Simulation summary

1. Bi4SnTe7 (space group No. 164), +1.5% (0001) biaxial strain: GFN1-xTB (tight binding) average volume per atom 30 Å³ per atom
2. LiCdO2 (space group R-3m): DFT-PBEsol average volume per atom 11 Å³ per atom
3. ZrHfSe4 (space group No. 119): DFT-PBEsol average volume per atom 25 Å³ per atom
4. sodium metagermanate (space group No. 36), -3% (001) biaxial strain: DFT-r2SCAN average volume per atom 13 Å³ per atom; vs measured: unstrained Na2GeO3 (Cmc21): volume 13.83 Å³/atom (diffraction)
5. hafnium germanate (space group No. 65), -0.8% (010) biaxial strain: MACE-MPA-0 (machine-learned potential) average volume per atom 11 Å³ per atom; vs measured: unstrained HfGeO4 (I41/a): volume 10.34 Å³/atom (diffraction)
6. PbSi2C3 (space group Imm2): DFT-PBEsol average volume per atom 13 Å³ per atom
7. SnMgSTe (space group No. 123), at a pressure of 4 GPa: DFT-r2SCAN average volume per atom 24 Å³ per atom
8. L12 Pt3Pd: DFT-PBE average volume per atom 15 Å³ per atom
9. Pb3S2Se (space group No. 71), +0.75% uniaxial strain parallel to [100]: DFT-PBEsol average volume per atom 27 Å³ per atom
10. NbInS4 (space group No. 187), +2.4% (0001) biaxial strain: PBE+D3(BJ) average volume per atom 20 Å³ per atom
11. V2Nb3N5 (space group No. 38), +1% (100) biaxial strain: PET-OMat-S (machine-learned potential) average volume per atom 10 Å³ per atom
12. SnTiPb2O6 (space group No. 225): BLYP average volume per atom 14 Å³ per atom
13. TiHgNSb (space group No. 156): DFT-PBE average volume per atom 24 Å³ per atom
14. InSc4N5 (space group No. 166), +2% (0001) biaxial strain: DFT-r2SCAN average volume per atom 12 Å³ per atom
15. titanium monosilicide (space group No. 65): optB88-vdW average volume per atom 15 Å³ per atom
16. NiNa5SO2 (space group No. 123), +1% (100) biaxial strain: MACE-MPA-0 (machine-learned potential) average volume per atom 20 Å³ per atom; vs measured: unstrained NiNa5SO2 (P4/mmm): volume 18.99 Å³/atom (diffraction)
17. In2TeSe (space group R3m): r2SCAN+rVV10 average volume per atom 33 Å³ per atom
18. Bi2CoFeCa (space group No. 119): DFT-PBE average volume per atom 23 Å³ per atom
19. vacancy-ordered double perovskite cesium hexaiodostannate(IV), -3% (001) biaxial strain: DFT-PBEsol average volume per atom 42 Å³ per atom; vs measured: unstrained Cs2SnI6 (Fm-3m): volume 43.67 Å³/atom (293 K, diffraction)
20. Ta7ZrC8 (space group No. 139), -1.2% (001) biaxial strain: MACE-MPA-0 (machine-learned potential) average volume per atom 11 Å³ per atom
21. magnesium sulphate (space group No. 63), -1.5% uniaxial strain parallel to [010]: DFT-r2SCAN average volume per atom 11 Å³ per atom; vs measured: unstrained MgSO4 (Cmcm): volume 10.96 Å³/atom (4 K, diffraction)
22. Cr2FeCoO6 (space group R3), +0.5% biaxial strain in the (11-20) plane: DFT-PBEsol average volume per atom 9 Å³ per atom
23. CuPt-ordered Ga2PAs (space group R3m), -1% biaxial strain in the (0001) plane: SCAN average volume per atom 21 Å³ per atom
24. trigonal elemental selenium (space group No. 154), at a pressure of 1.5 GPa: DFT (LDA) average volume per atom 22 Å³ per atom; vs measured: Se (P3221) at ambient pressure: volume 27.10 Å³/atom (diffraction)